Within HSE06@PBE, GaBP2 [P3m1, #156] (biaxially strained by +2% in the (0001) plane, cell otherwise fixed) is found to have a calculated VBM–CBM gap of 1.21 eV. gallium aluminum oxide (GaAlO3) [Cm, #8] was studied in revPBE+D3(BJ), where its calculated VBM–CBM gap equals 3.03 eV. In experiments on GaAlO3 (alloy, R-3c), the band gap is 6.45 eV (film, XPS energy-loss onset).